DFT results

Q: What does HSE06 give for InB₂N₃ (P6₃/m)?
A: The computed E_g^dir is 3.156 eV.

Task: estimate the r²SCAN0 result for KNbO₃ (P4mm) (+5.4% shear deformation between [110] and [001]).
Answer: computed E_g^dir 5.516 eV

Q: What does HSE06 give for PbTi₂SnO₆ (Amm2) (uniaxial strain ε = -1% along [100])?
A: The computed E_g^dir is 2.622 eV, the total energy per atom referenced to zero strain is 0.503 meV atom⁻¹ and the uniaxial stress σ (positive in tension) is -1.232 GPa.

Q: What does RS-DDH give for Mg₂Lu₂O₅ (P6₃/mmc)?
A: The computed E_g^dir is 5.226 eV and the median photon energy of the optical transitions is 12.09 eV.

Task: estimate the r2SCAN result for scheelite-type NaO₄I.
Answer: computed E_g^dir 2.502 eV

Task: estimate the HSE06 result for Ba₄Hf₃TiO₁₂ (Amm2).
Answer: computed E_g^dir 4.626 eV

Task: estimate the AK13 result for SrCaFeN₂ (C2/m).
Answer: computed E_g^dir 1.033 eV

Task: estimate the DD-r²SCANH result for Ba2GeSe4 (P21/m).
Answer: computed E_g^dir 2.838 eV

Task: estimate the HSE06@PBE result for CuAu-ordered Ga2PAs (P-4m2).
Answer: computed E_g^dir 1.928 eV
When GaP0.5As0.5 (alloy, F-43m) is measured, the smallest direct gap is 2.04 eV (polycrystal, 1e+17 carriers per cm³, 300 K, electroreflectance).

Q: What does HSE06 give for YAlO2S (P4mm) (-3.6% biaxial strain in the (001) plane)?
A: The computed E_g^dir is 4.567 eV, the median photon energy of the optical transitions is 9.670 eV, the total energy per atom referenced to zero strain is 42.38 meV atom⁻¹ and the mean in-plane normal stress in the tension-positive convention is -13.54 GPa.

Task: estimate the PBEsol result for AgNa₂Cl₃ (P-3m1) (same cell size and shape as KNa₂Cl₃).
Answer: computed E_g^dir 2.434 eV

Q: What does HSE06 give for Al₅Ga₃N₈ (C222) (uniaxially strained by +1.5% along [100], zero transverse strain)?
A: The computed E_g^dir is 3.703 eV, the total energy per atom referenced to zero strain is 3.302 meV atom⁻¹ and the uniaxial stress σ (positive in tension) is 8.441 GPa.

Q: What does r2SCAN give for LiH₃N₃C₃S₃Cl (R3m)?
A: The computed E_g^dir is 2.373 eV.

Task: estimate the HSE06 result for Mg₂Hg₂S₃Se (Cmm2) (same cell size and shape as Mg₂Cd₂S₃Se).
Answer: computed E_g^dir 1.882 eV

Q: What does evGW0@PBEsol give for PbN3I (P21/m)?
A: The computed E_g^dir is 3.530 eV and the median photon energy of the optical transitions is 5.751 eV.

Q: What does HSE06 give for W₂CrSe₄Te₂ (P3m1) (at 8 GPa)?
A: The computed E_g^dir is 1.389 eV.

Task: estimate the DD-r²SCANH result for CaPb3Ge2O8 (C2) (-1% uniaxial strain along [010]).
Answer: computed E_g^dir 4.927 eV

Task: estimate the HSE03 result for ZrSe₃ (P2₁/m).
Answer: computed E_g^dir 1.195 eV

Task: estimate the evGW0@r²SCAN result for YSc₄InN₆ (P3m1).
Answer: computed E_g^dir 2.230 eV

Q: What does WC give for rock-salt YN (Fm-3m) (biaxially strained by -1% in the (111) plane) (remark: doubtful: the gap is so narrow that the bands may be crossed or inverted)?
A: The computed E_g^dir is 0.402 eV.
Experimentally, unstrained YN (Fm-3m) has a smallest direct gap of 1.45 eV (powder, optical absorption edge).

Q: What does HSE06 give for orthorhombic Bi2Se3 (Pnma) (+0.75% shear strain between [010] and [001])?
A: The computed E_g^dir is 1.515 eV.
As measured, Bi2Se3 (layered, ambient-pressure phase, R-3m) has a band gap of 0.16 eV (optical).

Task: estimate the HSE06 result for InVO₄ (I4₁/a) (+4.5% shear deformation between [100] and [001]).
Answer: computed E_g^dir 3.360 eV, total energy per atom referenced to zero strain 1.983 meV atom⁻¹ and shearing stress (τ) 1.294 GPa

Q: What does SOGGA11 give for CH₄N₂Se (P4/nmm) (at 2 GPa)?
A: The computed E_g^dir is 4.171 eV.

Task: estimate the BEEF-vdW result for CdGa₄P₄S (R3m) (biaxially strained by +1.5% in the (10-10) plane).
Answer: computed E_g^dir 1.246 eV